Computed values

According to HSE06, MoCo$_{3}$B$_{2}$ in P6/mmm, #191 has a formation energy of 0.2 eV per atom. According to PET-MAD-S 1.6 (machine-learned potential), SrPbW$_{2}$O$_{8}$ in I$\bar{4}$, #82 has an elastic constant C44 of 27.81 GPa, a Poisson's ratio (Hill average) of 0.330, a longitudinal speed of sound in a polycrystal of 3.903 km/s, a transverse speed of sound in a polycrystal of 1.964 km/s and an elastic Debye temperature of 267.0 K. According to PBEsol, Bi$_{2}$AsSeCl in I$\bar{4}$m2, #119 has a calculated band gap of 0.0 eV. According to MACE-MPA-0 (machine-learned potential), Hf$_{2}$Ti$_{2}$Mn$_{3}$Ir in Pmmm, #47 (-0.8% biaxial strain in the (100) plane) has a volume of 15 Å³ per atom. At the r²SCAN level, Ti$_{8}$CdCu$_{3}$ in C2/m, #12 (-1.2% uniaxial strain along [001]) shows a longest distance from Ti to its first shell of neighbours of 3.057 Å and a mean transverse strain of 0.494 %. At the HSE06 level, BaAu$_{2}$Ge in P6$_{3}$/mmc, #194 shows a formation energy of -0.5 eV per atom. According to r²SCAN, AgTaO$_{3}$ in C2/m, #12 (at 3 GPa) has a longest distance from Ta to its first shell of neighbours of 2.209 Å and a change in volume of -2.821 %. When C10H24Cu2N4O8 (P-1) is measured, the volume is 8.57 Å³/atom (123 K, diffraction). According to PET-OMat-S+D3(BJ) (machine-learned potential), C$_{10}$H$_{24}$Cu$_{2}$N$_{4}$O$_{8}$ in P$\bar{1}$, #2 (remark: not the ground state) has a volume of 9 Å³ per atom. At the SevenNet-0 (machine-learned potential) level, K$_{2}$NbVS$_{4}$ in P$\bar{6}$m2, #187 shows an elastic constant C44 of 30.57 GPa, a Poisson's ratio (Hill average) of 0.255, a longitudinal speed of sound in a polycrystal of 5.308 km/s, a transverse speed of sound in a polycrystal of 3.043 km/s and an elastic Debye temperature of 369.8 K. At the HSE06 level, Pb$_{2}$Zr$_{3}$O$_{8}$ in C2/m, #12 (+1.5% biaxial strain in the (010) plane, other dimensions held) shows a calculated band gap of 4.6 eV. At the CAM-B3LYP level, KLuTe2 in R-3m shows a calculated band gap of 4.8 eV. According to M06-SX, La$_{3}$FeSn in P4mm, #99 has a calculated band gap of 0.0 eV. In the lab, Nd2CuO4 (I4/mmm) shows a = 3.944 Å (tetragonal) and a density of 7.3 g/cm³ (tetragonal). At the PBEsol level, Nd$_{2}$CuO$_{4}$ in I4/mmm, #139 shows a lattice constant a of 3.895 Å, a lattice constant c of 11.75 Å, a density of 7.751 g/cm³, a mean distance to the nearest neighbour of 2.148 Å, a shortest distance from O to its first shell of neighbours of 1.948 Å and a longest distance from O to its first shell of neighbours of 2.298 Å. At the HSE06 level, CsNaOsO$_{4}$ in I$\bar{4}$, #82 shows a calculated band gap of 2.4 eV. At the PET-OMat-S (machine-learned potential) level, Mg$_{2}$ScAl in I4/mmm, #139 shows a shear modulus (Hill average) of 33.07 GPa, a Young's modulus (Hill average) of 82.05 GPa, an elastic constant C11 of 92.07 GPa, an elastic constant C12 of 21.65 GPa, an elastic constant C13 of 43.94 GPa and an elastic constant C33 of 71.13 GPa. At the LDA level, Mn$_{3}$AlTe$_{6}$ in Pm, #6 (at 4.5 GPa) shows a magnetic moment of 0.8 μB per atom. According to HSE06, Ni5TlP in P4/mmm has a calculated band gap of 0.0 eV. At the PBEsol level, Sc2BiSe in R3m shows a calculated band gap of 0.0 eV. At the PBEsol+DMFT level, Co$_{2}$C in Pbcn, #60 shows a largest lasting moment of a d shell in the paramagnet of 0.234 μB, a largest instantaneous moment of a d shell of 1.451 μB and a mass enhancement of the quasiparticles of 1.578. According to PBEsol, La$_{3}$Mg$_{4}$Lu in P4/mmm, #123 (+2.25% biaxial strain in the (001) plane) has a volume of 29 Å³ per atom. At the PBEsol level, HfFeAl$_{5}$ in P4/mmm, #123 (at 10 GPa) shows a density of states within about 0.2 eV of the Fermi level of 0.367 states/eV per atom. At the rVV10 level, C$_{7}$H$_{11}$NO$_{5}$ in P$\bar{1}$, #2 (-2% uniaxial strain along [010]) shows an energy relative to the unstrained cell of 0.197 meV/atom and a uniaxial stress, positive in tension of -0.342 GPa. At the HSE06 level, Pd$_{2}$Zn$_{3}$ in P$\bar{3}$m1, #164 shows a density of states within about 0.2 eV of the Fermi level of 0.274 states/eV per atom. According to LDA (VWN), IrTi$_{7}$ in P2/m, #10 has a density of states within about 0.2 eV of the Fermi level of 1.642 states/eV per atom. At the r2SCAN+rVV10 level, TeSe2 in C2 shows a volume of 29 Å³ per atom. According to HSE06, Ga$_{2}$AlAs$_{3}$ in Cmc2$_{1}$, #36 (Cmc21 order with 44% unlike pairs) has a calculated smallest direct gap of 1.742 eV and an energy relative to the Cmc21 order with 33% unlike pairs of 0.490 meV/atom. According to HSE06@PBE, LaLuAl$_{2}$O$_{6}$ in R32, #155 has a calculated smallest direct gap of 7.105 eV. At the LDA level, Pb$_{2}$Hg$_{2}$SSe$_{3}$ in P3m1, #156 shows a calculated smallest direct gap of 0.325 eV. According to HSE06, SrBi3Fe3TiO12 in R3 has a largest spin moment on one atom of 4.168 μB. At the optPBE-vdW level, HfIrCuIn in F$\bar{4}$3m, #216 shows an elastic constant C44 of 68.34 GPa, a Poisson's ratio (Hill average) of 0.388, a longitudinal speed of sound in a polycrystal of 3.936 km/s, a transverse speed of sound in a polycrystal of 1.684 km/s and an elastic Debye temperature of 219.5 K. At the HSE03 level, CoNi$_{2}$ in Cmcm, #63 shows a density of states within about 0.2 eV of the Fermi level of 0.410 states/eV per atom, a spin polarisation near the Fermi level of -47.74 % and a largest spin moment on one atom of 2.216 μB. As measured, PbSe (Fm-3m) has a volume of 28.67 Å³/atom (298 K, diffraction). At the r2SCAN+rVV10 level, PbSe in Cmcm, #63 shows a volume of 29 Å³ per atom.